- TlLiNaSb in R3m, rhombohedral: PBEsol (remark: doubtful: it relaxed to a cell whose proportions differ from the given one's by over 8%) B0 18 GPa
- Cu2Sc2Ba3O5S2 in I4/mmm, tetragonal, uniaxially strained by -0.75% along [001]: GAM calculated minimum direct energy gap 2.161 eV [experimental value: unstrained Cu2Sc2Ba3O5S2 (I4/mmm): band gap = 3.24 eV (powder, diffuse reflectance)]
- NiTaSi in F-43m, cubic, at a pressure of 15 GPa: PBEsol room-temperature resistivity 56 μΩ·cm
- Pb2MgSe3 in P-3m1: PET-OMAD-S (machine-learned potential) elastic stiffness c44 39.11 GPa, VRH Poisson's ratio 0.271, aggregate compressional wave velocity VP 3.447 km/s, polycrystalline transverse sound velocity 1.933 km/s, Debye temperature ΘD from the average sound velocity 217.2 K
- strontium diphosphate in C2/m, monoclinic: r2SCAN V/N 15 Å³ per atom [experimental value: Sr2P2O7 (Pna21): volume = 14.42 Å³/atom (diffraction)]
- TiGa2CaO6 in R3, rhombohedral: PBEsol isotropic shear modulus μ (Hill approximation) 65.74 GPa, VRH Young's modulus 175.2 GPa, elastic stiffness c11 305.5 GPa, elastic stiffness c12 165.9 GPa, elastic stiffness c13 100.4 GPa
- ordered Si0.5Ge0.5 in I2_13, cubic: rev-vdW-DF2 electronic DOS in a window of about ±0.4 eV centered on the Fermi energy 0.179 states/eV per atom
- ZrHfCN in I4_1md, tetragonal: HSE06 lowest ω_opt(Γ) (< 0 if imaginary) 160.1 cm^-1
- ordered Al0.6Ga0.4As in R3m, rhombohedral: PBEsol formation enthalpy -0.4 eV per atom
- Al5In2As4P3 in R3m, rhombohedral: r2SCAN lowest ω_opt(Γ) (< 0 if imaginary) 35.44 cm^-1, mean clamped-ion dielectric constant 8.496, polarization-averaged long-wavelength refractive index 2.915
- RbKPdBr4 in Pmmm, +1.12% shear strain between [001] and [100]: PBEsol (remark: doubtful) mean clamped-ion dielectric constant 3.124, polarization-averaged long-wavelength refractive index 1.767
- Ga2Au2HfLa in P-6m2, hexagonal: PBEsol electronic DOS in a window of about ±0.2 eV centered on the Fermi energy 0.692 states/eV per atom, isotropic shear modulus μ (Hill approximation) 51.80 GPa, VRH Young's modulus 133.9 GPa, elastic stiffness c11 214.6 GPa, elastic stiffness c12 90.14 GPa, elastic stiffness c13 72.86 GPa
- CrB-type YGe in Cmcm, orthorhombic, uniaxially strained by -1.2% along [100]: PBEsol lowest ω_opt(Γ) (< 0 if imaginary) 109.7 cm^-1
- GeBi2Se4 in R3m, rhombohedral: r2SCAN electron effective mass 0.27 m_0
- Mo4V in R-3m, rhombohedral: r2SCAN ρλ figure of merit for c-axis transport 7.609 10⁻¹⁶ Ω m²
- CsLiPtF6 in P312: r2SCAN (remark: doubtful) electron effective mass 4.99 m_0